| Compound | Space group | Case | Theory | Remark | Result | observed |
|---|---|---|---|---|---|---|
| Ac4N2TeSeI2 | Cm, monoclinic | - | PET-MAD-S 1.6 (machine-learned potential) | - | volume 32.9 Å³/atom | - |
| cadmoselite (CdSe) | - | -0.5% biaxial strain in the (0001) plane | TASK | - | computed smallest direct gap 2.079 eV | unstrained CdSe (hexagonal, P63mc): band gap 1.75 eV |
| hexagonal FeGe | P6/mmm | - | r²SCAN+rVV10 | - | net magnetic moment 1.12 μB/atom | FeGe (P213): net moment 0.5 μB/atom (on a bulk sample) |
| Ta$_{3}$Cr | P4/mmm | - | PET-OMat-S (machine-learned potential) | - | lowest optical phonon at the zone centre (negative if imaginary) 91.48 cm⁻¹ | - |
| TiAgCu$_{4}$ | F$\bar{4}$3m | +1.5% shear strain between [001] and [110] | DFT-r2SCAN | without LO-TO splitting | highest zone-center phonon frequency 357 cm-1 | - |
| YInCu | I4mm | - | DFT-r2SCAN | - | computed band gap 0.00 eV | - |
| YSc$_{2}$InN$_{4}$ | P4mm | - | PET-OMAD-S+D3(BJ) (machine-learned potential) | - | formation energy -1.55 eV/atom | - |
| Rb$_{2}$MgCdAs$_{2}$ | P$\bar{4}$m2 | on the lattice of K2MgCdAs2 | DFT-r2SCAN | - | mean distance to the nearest neighbour 2.981 Å; mean distance from the Rb site to its 13 nearest neighbours 3.655 Å | - |
| RbZnP | P6$_{3}$/mmc | - | TASK | - | mean electron effective mass 0.45 m_e | - |
| Pb$_{3}$SnS$_{4}$ | R$\bar{3}$m | - | DFT (LDA) | - | volume 24.1 Å³/atom | - |
| Z-phase TaCrN | P4/nmm | -1.5% biaxial strain in the (001) plane | AM05 | - | volume 10.6 Å³/atom | - |
| TiIr | Pmma | - | DFT-r2SCAN | - | density of states within about 0.2 eV of the Fermi level 0.680 states/eV per atom; mean Fermi velocity 4.240 10⁵ m/s | - |